TiCuNaN2 in P-4m2 / HSE06 / theoretical smallest direct gap: 2.561 eV
GeBi4Te7 in P-3m1 / GLLB-SC / theoretical smallest direct gap: 0.807 eV [lab value: band gap = 0.22 eV (0 K, intrinsic conductivity against temperature)]
gallium selenide, two-dimensional structure, +3% uniaxial strain in its plane, at right angles to a shortest lattice vector, other dimensions held / PBE+D3 / theoretical smallest direct gap: 1.645 eV
Sc2Se2Te in R3m / GW (G₀W₀@PBEsol) / theoretical smallest direct gap: 1.821 eV
InSbS3, sheet, on the lattice of BiSbS3 / AM05 / theoretical smallest direct gap: 1.770 eV
marcasite-type ruthenium ditelluride in Pnnm, +3.6% uniaxial strain along [100], other dimensions held / TPSS / theoretical smallest direct gap: 0.932 eV
WLaSrTlO6 in F-43m / HSE06@PBE / theoretical smallest direct gap: 4.135 eV
Al3InZn2O8 in R-3m / BLYP / theoretical smallest direct gap: 3.166 eV
zinc-blende ZnS / LDA / theoretical smallest direct gap: 2.133 eV [lab value: band gap = 3.8 eV (sphalerite, p-type)]
thallium chloride in Fm-3m, +0.75% shear strain between [110] and [001] / HSE06@PBE / theoretical smallest direct gap: 3.239 eV [lab value: unstrained TlCl (CsCl structure, Pm-3m): smallest direct gap = 3.41 eV (4.2 K, X6+ to X6-)]
trigonal selenium / PBE+D3 / theoretical smallest direct gap: 0.661 eV [lab value: smallest direct gap = 1.95 eV (at an unstated temperature)]
zirconium diselenide, two-dimensional structure, +1.2% uniaxial strain along a shortest lattice vector / GFN1-xTB (tight binding) / theoretical smallest direct gap: 0.654 eV
In2Ba3O6 in I4/mmm / r2SCAN / theoretical smallest direct gap: 1.974 eV
GeSn4S2Te3 in I4mm, at 0.5 GPa / r2SCAN (remark: doubtful: the gap is so narrow that the bands may be crossed or inverted) / theoretical smallest direct gap: 0.166 eV
ZnCdGe2O6 in R3, on the lattice of CdZnSn2O6 / PBEsol / theoretical smallest direct gap: 1.035 eV
KCsO in F-43m, +0.8% biaxial strain in the (111) plane / PBE0 / theoretical smallest direct gap: 4.521 eV
cubic CsPbCl3 in Pm-3m / GLLB-SC / theoretical smallest direct gap: 3.798 eV
zinc-blende boron phosphide in F-43m, +1.2% biaxial strain in the (110) plane / LDA / theoretical smallest direct gap: 3.166 eV [lab value: BP (F-43m): smallest direct gap = 4.25 eV (film, photo- and electroreflectance)]
Cd5S2Se2Te in I-4m2 / optB88-vdW / theoretical smallest direct gap: 0.412 eV
TiZrP2Cl2, two-dimensional structure / HSE06 / theoretical smallest direct gap: 2.507 eV
CuSbI4 in P2/m / GW (G₀W₀@LDA) / theoretical smallest direct gap: 0.985 eV
TiZrCa2O6 in P4/mmm / HSEsol / theoretical smallest direct gap: 3.550 eV
MoSTe, sheet / HSE06 / theoretical smallest direct gap: 1.896 eV
HgSrPBr in Pmm2 / HSEsol / theoretical smallest direct gap: 1.612 eV